r2SCAN+rVV10 gives monoclinic Ag1 Cd2 In1 S4 (Cm) a bulk modulus B0 of 59 GPa.
r²SCAN gives the (010) surface of BiRuS (Pc) a specific surface energy of 0.85 J m⁻².
r²SCAN gives HfSn3O8 (Pmmm) (gap: HSE06, wavelength: 589, thickness: 500) a computed Kane energy EP of the lowest direct interband transition of 0.00 eV.
r2SCAN+rVV10 predicts that CuNi2Te2 (Pmm2) has a bulk modulus B0 of 93 GPa.
r2SCAN+U predicts that the (100) surface of CuBeO2 (P42/mmc) has a WF of 5.38 eV.
r²SCAN gives a (110)-oriented surface of tetragonal Si4 W3 (I4/mmm) a WF of 4.42 eV.
r2SCAN+rVV10 gives tetragonal Au1 Cs2 H2 (P4/mnc) (remark: the magnetic order is undecided) a maximum local moment m_max of 0.02 Bohr magnetons, a magnetization of 0.03 T and a Fermi-level spin polarization magnitude of 27 %.
r2SCAN0 gives triclinic Al2 As1 Bi1 O6 (P-1) a computed direct band gap of 5.13 eV, a density of 5.25 g cm⁻³ and a ΔE vs. competing phases of 26 meV/atom.
In the lab, AlO(OH) (Pmn21) shows a volume of 7.05 Å³/atom (diffraction). r²SCAN gives orthorhombic aluminium oxyhydroxide (Pnma) an atomic volume of 7.5 A^3/atom.
r²SCAN gives cubic Ru2 Te1 Zn1 (Fm-3m) an atomic volume of 15.0 A^3/atom.
r²SCAN predicts that orthorhombic Al1 Cu1 S1 Te1 (Pmc21) has a shear elastic modulus of 31 GPa and a Young's modulus E of 81 GPa.
r²SCAN gives triclinic B1 C15 Ga15 N1 V48 (P1) a shear elastic modulus of 97 GPa and a Young's modulus E of 251 GPa.